DFT results

Crystal, Symmetry, Method, Mean atomic volume [Å3/atom], experiment
AuLi₂Sb, C2/c, HSEsol, 17.6, AuLi2Sb (F-43m): volume = 16.71 Å³/atom (diffraction)
Cl₃SeW, C2/m, r²SCAN+rVV10, 24.0, -
potassium monoferrite, P2₁2₁2₁, r²SCAN+U, 16.0, KFeO2 (Pbca): volume = 15.55 Å³/atom (diffraction)
anhydrite (anhydrous calcium sulfate), Cmcm, r²SCAN0, 12.5, volume = 12.73 Å³/atom (diffraction)
Ba2CrRuO6, R-3m, r²SCAN, 13.2, -
dimolybdenum pentoxide, C2/c, r²SCAN+U, 15.1, -
Co₂Si₂Zr, I4/mmm, r²SCAN, 13.3, -
europium(II) thiosilicate, Fddd, GGA-PBE, 26.3, "Eu2SiS4 (P21/m): volume = 23.93 Å³/atom (100 K, diffraction)"